Computed values

We ran mBEEF on RhPtAl2 [Pmmm] and found that its computed band-gap energy is 0.00 eV. We ran rev-vdW-DF2 on rock-salt ScS [Fm-3m] (-2.25% [001] uniaxial strain) (remark: without LO-TO splitting) and found that its top zone-centre optical mode is 370 1/cm. When ordered BaTe0.6S0.2Se0.2 [Cm] is calculated with optB88-vdW, the computed minimum direct energy gap is 1.947 eV. When ReCrB2 [Amm2] is calculated with TPSS (remark: doubtful: it includes the strain energy of another functional's geometry), the formation energy per atom is -0.37 eV/atom. When AlB4Sb5 [R3m] is calculated with r2SCAN, the computed band-gap energy is 0.00 eV. When Mo3S2SeTe3 [Cm] (4 GPa) is calculated with HSE06+D3(BJ), the computed minimum direct energy gap is 1.424 eV. We ran r2SCAN on Cs2TeBr3Cl3 [Cm] and found that its computed minimum direct energy gap is 2.725 eV. When tetragonal double perovskite TaYBa2O6 is calculated with RS-DDH, the computed minimum direct energy gap is 5.758 eV. When TaYBa2O6 (Fm-3m) is measured, the band gap is 4.6 eV (powder, diffuse reflectance).